Computed values

Within vdW-DF, ZnSnN₂ (space group P6̄m2) is found to have a formation energy of 0.61 eV per atom.
Within DFT (PBE), MgZn₂O₃ (space group P3m1) (at 8 GPa) is found to have a calculated band gap of 1.34 eV. As measured, MgZn2O3 (alloy, P63mc) has a band gap of 3.99 eV (film, optical transmission).
WMoS₂Te₂ (space group P3m1) was studied in WC, where its calculated smallest direct gap equals 1.275 eV.
Within DFT (PBE), CuRu₃Al₂ (space group P3̄m1) is found to have a volume of 13.4 Å³ per atom.
Zr₂SnPtS₈ (space group C2/c) was studied in PET-OMat-S (machine-learned potential), where its bulk modulus equals 35 GPa.
Within DFT (PBEsol), rocksalt InN (constrained to the ZrN lattice) is found to have a bulk modulus of 238 GPa. Experimentally, InN (rock-salt, Fm-3m) has a bulk modulus of 163 GPa (high-pressure phase, zero-pressure value, energy-dispersive XRD).
HfSiC2 (space group R3m) (at 9 GPa) was studied in DFT (PBE), where its volume equals 12.7 Å³ per atom.
Within DFT (PBE), Li3PSeS3 (space group Amm2) is found to have an energy relative to the Cm order of 2.185 meV/atom.
Within DFT (PBE), CdHgAsCl (space group R3m) is found to have a formation energy of -0.28 eV per atom.
Within PET-OMat-S (machine-learned potential), W4CoNi (space group R-3m) (at 6 GPa) is found to have a volume of 15.5 Å³ per atom.
Hf₃TiO₈ (space group Immm) (+2.25% equibiaxial strain in (001), other strain components zero) was studied in DFT (PBEsol), where its hole mass (harmonic mean over directions) equals 2.098 m_e and its mean in-plane stress, positive in tension equals 12.73 GPa.
SnSi₂ (space group P3̄m1) was studied in PET-MAD-S 1.6 (machine-learned potential), where its shear modulus (Hill average) equals 36.17 GPa, its Young's modulus (Hill average) equals 91.57 GPa, its elastic constant C11 equals 118.6 GPa, its elastic constant C12 equals 41.14 GPa, its elastic constant C13 equals 34.15 GPa and its elastic constant C33 equals 130.8 GPa.
Within DFT (PBEsol), Na₂TaNbO₆ (space group R3) is found to have a formation energy of -2.67 eV per atom.
Within DFT (PBEsol), YGa₂Al₃N₆ (space group Cm) is found to have a formation energy of -1.21 eV per atom.
Y₂ScInN₄ (space group Pmmm) ([100], [010] shear strain component = +2.25%) was studied in DFT-LDA, where its calculated band gap equals 0.49 eV.
Mn (space group Fm-3m) was studied in SevenNet-l3i5 (machine-learned potential), where its energy relative to the P4132 structure equals 19.39 meV/atom.
delafossite CuInO2 (space group R-3m) was studied in r2SCAN meta-GGA, where its volume equals 13.8 Å³ per atom. In the lab, CuInO2 (R-3m) shows a volume of 13.60 Å³/atom (diffraction).
Within HSE06 hybrid DFT, SiGe (space group Pmma) (uniaxial ε_[001] = +3.6%, ε_⊥ = 0) (remark: doubtful: it includes the strain energy of another functional's geometry) is found to have an energy relative to the unstrained cell of 21.36 meV/atom.
Mg4Ag3Au (space group Im-3m) (-1.5% biaxial strain in the (001) plane) was studied in r2SCAN meta-GGA (remark: doubtful: the k-mesh, or the interpolation on it, may be too coarse), where its volume equals 17.7 Å³ per atom.
SrGa₂ (space group P6/mmm) was studied in DFT-LDA, where its density of states within about 0.2 eV of the Fermi level equals 0.430 states/eV per atom, its mean Fermi velocity equals 5.625 10⁵ m/s, its shear modulus (Hill average) equals 36.44 GPa, its Young's modulus (Hill average) equals 88.21 GPa, its elastic constant C11 equals 124.7 GPa and its elastic constant C12 equals 33.06 GPa.
Within PBE+D3(BJ), 1T-HfSe2 (space group P-3m1) (-0.75% biaxial strain in the (0001) plane) is found to have an energy relative to the unstrained cell of 1.531 meV/atom and a mean in-plane stress, positive in tension of -1.090 GPa.
Within revPBE, CoCuAl (space group I4mm) (remark: doubtful) is found to have a density of states within about 0.2 eV of the Fermi level of 0.505 states/eV per atom.
Within PBE0@PBE, a sheet of Mg₂IBr₃ is found to have a calculated smallest direct gap of 5.319 eV.
Within DFT-LDA, MoP (space group P6̄m2) is found to have a volume of 13.9 Å³ per atom. Measurements on it find a volume of 14.35 Å³/atom (diffraction).
La₃Ni₂ (space group R3̄) was studied in PET-OMat-S (machine-learned potential), where its lowest optical phonon at the zone centre (negative if imaginary) equals 37.82 cm⁻¹.
β-InI₃ (ε_biax = +1.5% in the (001) plane) was studied in HSE06@PBE, where its calculated band gap equals 3.06 eV. Experiment gives unstrained InI3 (P21/c) a band gap of 2.71 eV (powder, diffuse reflectance).
zinc-blende AlP (space group F-43m) was studied in GFN1-xTB (tight binding), where its bulk modulus equals 70 GPa. Measurements on it find a bulk modulus of 95 GPa.
A sheet of HfVS₄ (in-plane uniaxial ε = +0.8%, ⊥ shortest lattice translation) was studied in DFT-LDA, where its work function equals 5.95 eV.
Within vdW-DF-C09, NbVNi₆ (space group C2/m) is found to have a volume of 11.4 Å³ per atom.
CaTaO₃ (space group Pm3̄m) was studied in DFT (PBEsol), where its formation energy equals -2.88 eV per atom.
Within LDA+SOC, Nb₂V₂CN₃ (space group Imm2) (ε_[001] = -1.5%, uniaxial) is found to have a density of states within about 0.2 eV of the Fermi level of 0.500 states/eV per atom.
A sheet of MoReS₄ was studied in DFT-LDA, where its density of states within about 0.2 eV of the Fermi level equals 0.499 states/eV per atom.